{"compound": "trigonal CuNiSb2", "space_group": "P-3m1", "system": "+1% biaxial strain in the (11-20) plane", "method": "CHGNet 0.3.0 (machine-learned potential)", "volume [Å³/atom]": 19, "experimental value": "unstrained CuNiSb2 (P-3m1): volume = 18.26 Å³/atom (diffraction)"}
{"compound": "InGa3P3Sb", "space_group": "R3m", "method": "GGA-PBEsol", "lowest optical phonon at the zone centre (negative if imaginary) [cm⁻¹]": 42.29}
{"compound": "Au5Ag", "space_group": "P-62m", "method": "HSEsol", "calculated band gap [eV]": 0.0}
{"compound": "rhombohedral VMgI4", "space_group": "R-3m", "system": "+3.6% uniaxial strain along [11-20]", "method": "rVV10", "net moment [μB/atom]": 0.5}